Simulation summary

ScGa<sub>3</sub>Al<sub>2</sub>N<sub>6</sub> (#8), uniaxial ε_[100] = +1.5%, ε<sub>⊥</sub> = 0 by optB88-vdW => calculated bandgap energy 2.63 eV
CdCl2 (R-3m), -2% uniaxial strain along [11-20] by HSE06@PBE => calculated lowest direct bandgap 4.906 eV [lab value: unstrained CdCl2 (R-3m): band gap 6.4 eV (single crystal, near-normal-incidence reflectance)]
PtNiGeSi (#6), at 5 GPa by SCAN => calculated bandgap energy 0.00 eV
ScLuO<sub>3</sub> (#167) by DFT-PBEsol (remark: without LO-TO splitting) => highest-frequency Γ mode without LO–TO splitting 619 cm-1
ordered In<sub>0.25</sub>Sc<sub>0.5</sub>Al<sub>0.25</sub>N (#115) by DFT-PBEsol => V/N 13.5 Å³/atom
BAlAsBi (#160), using the BAlAsSb cell parameters by PBE+D3(BJ) => calculated lowest direct bandgap 0.616 eV
LaThRu<sub>6</sub>B<sub>4</sub> (#191), biaxial ε<sub>∥</sub> = -3%, (10-10) plane by MACE-MPA-0 (machine-learned potential) => V/N 13.5 Å³/atom
K<sub>4</sub>ZnP<sub>2</sub> (#20), +4.5% biaxial strain in (001), no Poisson relaxation by TPSS => electron band mass 0.25 m₀
rhombohedral bismuth by r2SCAN+D3(BJ) => calculated bandgap energy 0.00 eV [lab value: smallest direct gap 0.01 eV (semimetal, gap at L point, approximate)]
Sr<sub>2</sub>OCl<sub>2</sub> (#65) by DFT-PBEsol => electron band mass 0.61 m₀
Ti8CN3 (C222), +3.6% biaxial strain in the (001) plane by DFT-PBEsol => calculated bandgap energy 0.00 eV
chalcopyrite magnesium silicon phosphide (#122) by SevenNet-l3i5 (machine-learned potential) (remark: without LO-TO splitting) => highest-frequency Γ mode without LO–TO splitting 427 cm-1
Janus SnSSe (#156), biaxial ε<sub>∥</sub> = -1.5%, (0001) plane by PBE+D3(BJ) (remark: doubtful) => hole effective mass (harmonic mean over directions) 0.450 m₀
InBPAs (#156) by DFT-PBEsol => V/N 19.1 Å³/atom
ordered Mg<sub>0.5</sub>Zn<sub>0.5</sub>O (#160), biaxial ε<sub>∥</sub> = +2%, (10-10) plane by DFT-PBE (remark: without LO-TO splitting) => highest-frequency Γ mode without LO–TO splitting 511 cm-1
L12 Pt3Sn (Pm-3m), at 4 GPa by DFT-PBE => density of states within about 0.2 eV of the Fermi energy 0.296 states/eV per atom, mean carrier speed at the Fermi energy 3.079 10⁵ m/s
yttrium orthoaluminate (YAlO<sub>3</sub>) (#148) by DFT-PBEsol => D<sub>calc</sub> 4.875 g/cm3, nearest-neighbor distance averaged over all atoms 1.965 Å, unit-cell parameter a 5.199 Å, c lattice constant 14.31 Å, average Y-site bond length (6 nearest neighbors) 2.271 Å [lab value: YAlO3 (Pnma): density 5.37 g/cm³ (298 K, Ce-activated)]
zirconium monosilicide (ZrSi) (#194), biaxial ε<sub>∥</sub> = +1.6%, (0001) plane by PET-OMat-S (machine-learned potential) => total energy per atom referenced to zero strain 5.398 meV per atom, mean in-plane stress σ<sub>∥</sub> (positive = tensile) 2.568 GPa
ordered In<sub>0.75</sub>Al<sub>0.25</sub>P (#160) by GFN1-xTB (tight binding) => V/N 25.1 Å³/atom
alpha-pentatantalum trisilicide (#140), biaxial ε<sub>∥</sub> = -1.6%, (001) plane by DFT-r2SCAN => perpendicular strain ε<sub>⊥</sub> along the (001) normal 1.271 %
Ga<sub>3</sub>P<sub>2</sub>N (#36) by GLLB-SC => hole effective mass (harmonic mean over directions) 0.561 m₀
ordered In<sub>0.75</sub>Ga<sub>0.25</sub>Se<sub>0.75</sub>S<sub>0.25</sub>, nanosheet by DFT (LDA) => calculated bandgap energy 1.70 eV
LuTiSi<sub>2</sub>O<sub>7</sub> (#15) by DFT-r2SCAN (remark: doubtful) => hole effective mass (harmonic mean over directions) 6.926 m₀
PbSeO3 (P21/m), -0.8% biaxial strain in the (001) plane by rVV10 => maximum first-shell Se–neighbour separation r<sub>max</sub> 1.751 Å, perpendicular strain ε<sub>⊥</sub> along the (001) normal 0.601 %
ordered GaSe<sub>0.5</sub>S<sub>0.5</sub> (#160) by LDA (VWN) => calculated lowest direct bandgap 0.941 eV
Sc5In3N8 (Pmm2), +0.8% uniaxial strain along [010] by DFT-PBE => total energy per atom referenced to zero strain 0.497 meV per atom, uniaxial stress (tension positive) 1.743 GPa
MoSSe (#187), +4.5% [11-20]/[1-100] shear strain by GFN1-xTB (tight binding) (remark: doubtful) => hole effective mass (harmonic mean over directions) 1.478 m₀
ordered Mg<sub>0.875</sub>Zn<sub>0.125</sub>Se (#65) by DFT-r2SCAN => Hill-averaged shear modulus G<sub>H</sub> 44.63 GPa, aggregate Young's modulus Y (VRH) 109.8 GPa, Poisson's ratio from the Hill-averaged bulk and shear moduli 0.230, v<sub>L</sub> (polycrystal) 5.356 km/s, transverse wave speed c<sub>T</sub> in a polycrystalline solid 3.172 km/s
MoSeTe (#160), biaxial ε<sub>∥</sub> = +2.4%, (0001) plane by PBE+D3(BJ) => perpendicular strain ε<sub>⊥</sub> along the (0001) normal -1.563 %
FeNbS<sub>2</sub>Se<sub>2</sub> (#187) by optB86b-vdW => V/N 18.8 Å³/atom
ordered Zr<sub>1.5</sub>Ti<sub>0.5</sub>NbN<sub>3</sub> (#6), ε_[100] = +3%, uniaxial by DFT-PBE => V/N 11.5 Å³/atom
HfMn4Al8 (I4/mmm) by MACE-MPA-0 (machine-learned potential) => bulk modulus B<sub>0</sub> 112 GPa